Calculated properties

| Crystal | Symmetry | Case | expt. | Theory | Remark | Result |
|---|---|---|---|---|---|---|
| alpha-NiMoO$_{4}$ | - | (001)-plane biaxial strain: +0.8% | unstrained NiMoO4 (C2/m): ordered moment = 1.45 μB (for Ni, 1.5 K, neutron powder diffraction) | r2SCAN | - | maximum local spin moment 1.664 μ_B; elastic strain energy 0.987 meV per atom; mean in-plane stress σ$_{∥}$ (positive = tensile) 1.625 GPa |
| BaPtP6 | C2/m | - | - | vdW-DF | - | bulk modulus K 46 GPa |
| InGa3BAs5 | R3m | - | - | PET-OMAD-S (machine-learned potential) | - | mean atomic volume 21.9 Å³/atom |
| rhombohedral LiIrSn$_{2}$O$_{6}$ (lithium iridium tin oxide) | R3 | cell parameters taken from LiIrPb$_{2}$O$_{6}$ | - | vdW-DF3-opt1 | - | N(E) within ~0.2 eV of E$_{F}$ 0.439 states/eV per atom |
| AuCuBi2O2S2 | P-4m2 | on the lattice of AgCuBi2O2S2 | - | rev-vdW-DF2 | - | median optical transition energy 3.621 eV |
| trigonal InAl$_{5}$PAs$_{5}$ | P3m1 | - | - | r2SCAN | - | theoretical E$_{g}$^dir 1.606 eV |
| kawazulite (Bi$_{2}$Te$_{2}$Se) | - | +0.75% [1-100] uniaxial strain | unstrained Bi2Te2Se (R-3m): band gap = 0.3 eV | DD-r2SCANH | - | theoretical E$_{gap}$ 0.62 eV |
| Nb3B4 | Immm | - | volume = 10.97 Å³/atom (diffraction) | r2SCAN | - | mean atomic volume 10.5 Å³/atom |
| InB3P3As | Cm | +1% biaxial strain in the (001) plane, other dimensions held | - | r2SCAN | - | elastic strain energy 2.452 meV per atom; mean in-plane stress σ$_{∥}$ (positive = tensile) 2.651 GPa |
| monoclinic Sc$_{4}$Mn$_{2}$Fe$_{2}$Si$_{3}$Ge | Pm | - | - | HSE12 | - | theoretical E$_{gap}$ 0.00 eV |
| ScRhSnAl4 | P4/mmm | +0.5% biaxial strain in the (100) plane | - | SOGGA | - | theoretical E$_{gap}$ 0.00 eV |
| tetragonal La$_{2}$Ni$_{2}$SnSiP$_{2}$ | P4mm | - | - | WC | - | mean atomic volume 20.4 Å³/atom |
| orthorhombic Ti-Co-Cu compound TiCoCu | Cmcm | - | - | MACE-MPA-0 (machine-learned potential) | without LO-TO splitting | highest-frequency Γ mode without LO–TO splitting 237 1/cm |
| monoclinic Ni-Ga-Sn-Al compound Ni$_{2}$GaSnAl | P2/m | - | - | SevenNet-l3i5 (machine-learned potential) | - | mean atomic volume 15.4 Å³/atom |
| rhombohedral Ca-Co-Ag compound Ca$_{2}$Co$_{3}$Ag | R-3m | - | - | LDA | - | mean atomic volume 15.5 Å³/atom |
| rhombohedral Pd-Hg compound PdHg$_{6}$ | R-3m | cell parameters taken from PdAu$_{6}$ | - | MS-PBEl | - | N(E) within ~0.2 eV of E$_{F}$ 0.349 states/eV per atom |
| tetragonal Hf-Rh-Pd compound Hf$_{2}$RhPd$_{3}$ | P4mm | - | - | PET-MAD-S 1.6 (machine-learned potential) | - | mean atomic volume 16.6 Å³/atom |
| rhombohedral Mg-Pt-In compound Mg$_{3}$Pt$_{2}$In$_{2}$ | R-3m | - | - | optB88-vdW | - | N(E) within ~0.2 eV of E$_{F}$ 0.293 states/eV per atom |
| tetragonal Ti-Mo-Co-Cu compound Ti$_{3}$MoCo$_{2}$Cu$_{2}$ | P4mm | - | - | HSE06 | - | N(E) within ~0.2 eV of E$_{F}$ 0.236 states/eV per atom; isotropic shear modulus μ (Hill approximation) 85.68 GPa; polycrystalline Young's modulus (Hill) 221.9 GPa; elastic constant C$_{11}$ 324.2 GPa; elastic constant C$_{12}$ 91.34 GPa; elastic constant C$_{13}$ 141.2 GPa |
| Cs2CaZn2S4 | C2/m | - | - | r2SCAN | - | CBM effective mass 0.32 m_0 |
| ScTiPbN | P-3m1 | P-3m1 order with 17% unlike pairs | - | HSE06 | - | theoretical E$_{gap}$ 0.00 eV |
| monoclinic Pd$_{3}$Ni$_{3}$Ge$_{2}$Si$_{2}$ | Cm | - | - | r2SCAN | - | N(E) within ~0.2 eV of E$_{F}$ 0.399 states/eV per atom |
| orthorhombic SiCl$_{3}$At | Pmn2$_{1}$ | cell parameters taken from SiBr$_{3}$At | - | DD-r2SCANH | - | theoretical E$_{gap}$ 6.84 eV |
| delta-TaN | Fm-3m | pressure: 7.5 GPa | TaN (P6/mmm) at ambient pressure: volume = 11.31 Å³/atom (diffraction) | PET-OMat-S (machine-learned potential) | - | mean atomic volume 10.6 Å³/atom |